Compound, Symmetry, Case, Theory, Remark, Result, measured
Au5 Co1 Sn2, "Pmm2, orthorhombic", pressurized to 2.5 GPa, PBE, -, magnetic moment 0.19 μB per atom, -
HfSSe, P-3m1, P-3m1 order with 12% unlike pairs, r2SCAN, doubtful: it includes the strain energy of another functional's geometry, energy measured from that of the P3m1 ordering with an unlike-pair fraction of 38% 2.474 meV per atom, -
Hf1 O6 Pb1 Sr2, "Pmm2, orthorhombic", -, PBEsol, -, "calculated direct gap Eg,dir 1.393 eV", -
C2 Ge1 Pb3, "P3m1, trigonal", -, PBEsol, -, electronic DOS in a window of about ±0.2 eV centered on the Fermi energy 0.222 states/eV per atom, -
B1 Ca3 N3, "P4/mmm, tetragonal", -, PBEsol, -, density 2.876 g cm⁻³; average nearest-neighbor distance 1.893 Å; unit-cell edge length a 3.521 Å; lattice parameter c 8.061 Å; mean radius of the first coordination shell around the calcium site 2.501 Å, "a = 3.549, c = 8.214 Å (diffraction)"
Bi2 S3, -, free-standing 2D crystal, r2SCAN, -, valence band maximum below the vacuum level 6.15 eV, -
NbWMo2S8, Imm2, "+3% biaxial strain in the (010) plane, other dimensions held", PBE+D3(BJ), -, electronic DOS in a window of about ±0.4 eV centered on the Fermi energy 0.223 states/eV per atom; strain energy Es 25.05 meV per atom; mean in-plane normal stress in the tension-positive convention 7.415 GPa, -
Hg3 Se1 Te5 Zn3, "P3m1, trigonal", -, PBEsol, -, calculated Eg 0.00 eV, -
TiCoAl2, Fm-3m, -, r2SCAN, -, electronic DOS in a window of about ±0.2 eV centered on the Fermi energy 0.783 states/eV per atom; average electron speed at the Fermi level 2.673 10⁵ m/s; electron spin polarization in an energy window around EF 53.89 %; largest local magnetic moment (spin contribution) 0.825 μ_B, -
Cr2AlVSe6, R3, -, PBEsol, -, magnetic moment 0.80 μB per atom, -
Ge4 N8 Si1 Sn1, "C2/m, monoclinic", biaxially strained by +2.4% in the (010) plane, PET-OMAD-S (machine-learned potential), -, volume 10.6 Å³ per atom, -
YNbO4, P2/c, started as Pc, WC, -, relative energy E_rel (reference: P2/c structure) 0.00 meV per atom, -
I6 Na2 Pb1 Sn1, "P4/m, tetragonal", -, PET-OMAD-S (machine-learned potential), -, lowest Γ-point phonon frequency excluding acoustic modes (imaginary reported as negative) -52.88 1/cm, -
Sr2HfTiO6, Amm2, -3% biaxial strain in the (001) plane, SevenNet-0 (machine-learned potential), -, volume 13.0 Å³ per atom, -
In1 Nb1 O4, "Cmmm, orthorhombic", biaxially strained by +2% in the (001) plane, PBEsol, -, first-shell Nb bond distance (max.) 2.010 Å; strain along the (001) plane normal -1.121 %, -
rock-salt SrSe, Fm-3m, +2% biaxial strain in the (001) plane, PBEsol, -, density 4.497 g cm⁻³; average nearest-neighbor distance 3.081 Å; shortest Sr–neighbor distance in the first coordination shell 3.081 Å; first-shell Sr bond distance (max.) 3.160 Å; strain along the (001) plane normal -0.546 %, unstrained SrSe (Fm-3m): density = 4.54 g/cm³
Cu1 Lu1 Sn1, "P6₃mc, hexagonal", biaxially strained by -0.8% in the (101̄0) plane, PET-OMAD-S (machine-learned potential), -, strain energy Es 1.194 meV per atom; mean in-plane normal stress in the tension-positive convention -1.199 GPa, -
Mg2 O7 Zn5, "R3m, rhombohedral", -, r2SCAN, -, unit-cell edge length a 3.226 Å; lattice parameter c 55.24 Å; density 4.878 g cm⁻³; average nearest-neighbor distance 1.972 Å; shortest Mg–neighbor distance in the first coordination shell 1.963 Å; first-shell Mg bond distance (max.) 1.974 Å, -
Mo1 Nb1 S8 W2, "P3m1, trigonal", -, TPSS, doubtful, electronic DOS in a window of about ±0.4 eV centered on the Fermi energy 0.184 states/eV per atom, -
NiCu, Cmmm, -, revPBE, -, average electron speed at the Fermi level 3.307 10⁵ m/s, -
Mg1 S6 Zn5, "Pmm2, orthorhombic", -, PBEsol, -, static dielectric constant κ 8.6, -
Eu1 Ge1 N2, "P3m1, trigonal", +1.2% axial strain in the [11̄00] direction, PBEsol, -, mean strain normal to the load axis -0.427 %, -
Al1 Ga1 N1 P1, "Pm, monoclinic", sheared by +2.25% between the [001] and [100] axes, PET-OMat-S (machine-learned potential), -, strain energy Es 1.287 meV per atom; tangential stress 1.133 GPa, -
InAlO3, R32, -, PBEsol, doubtful, directionally averaged hole effective mass (harmonic mean) 1.797 mₑ, -
Mg1 O3 Zn2, "Cmc2₁, orthorhombic", "(001) in-plane biaxial strain of +3%, no out-of-plane cell relaxation", PBEsol, doubtful: the differences between the cells may be largely numerical noise or rounding, me* 0.22 mₑ, -
corundum-type Ga₂O₃, -, biaxially strained by -0.5% in the (112̄0) plane, GFN1-xTB (tight binding), -, volume 10.4 Å³ per atom, "unstrained Ga2O3 (C2/m): volume = 10.44 Å³/atom (273 K, diffraction)"
S2 Se1 Te2 Zn5, "I4̄m2, tetragonal", -, PBE+D3(BJ), doubtful: it includes the strain energy of another functional's geometry, E_form -0.58 eV/atom, -
Cl3 Cs1 Mn1, "R3̄m, rhombohedral", -, LDA, not the ground state, largest local magnetic moment (spin contribution) 4.740 μ_B, -
O2 Si1, "I4/mmm, tetragonal", biaxially strained by +1% in the (001) plane, r2SCAN, -, volume 17.6 Å³ per atom, unstrained O2 Si1 (P3221): volume = 12.56 Å³/atom (diffraction)
O8 P2 Zn3, "C2/c, monoclinic", +1.6% axial strain in the [010] direction, PBE, -, me* 0.44 mₑ, -
Al1 B4 N5, "R3m, rhombohedral", -, PBEsol, -, lowest Γ-point phonon frequency excluding acoustic modes (imaginary reported as negative) 173.5 1/cm, -
Ge1 Ru4 Si3, "R3, rhombohedral", +3% axial strain in the [0001] direction, MACE-MPA-0 (machine-learned potential), -, "strain energy Es 10.81 meV per atom; uniaxial stress (+ tensile, − compressive) 8.218 GPa", -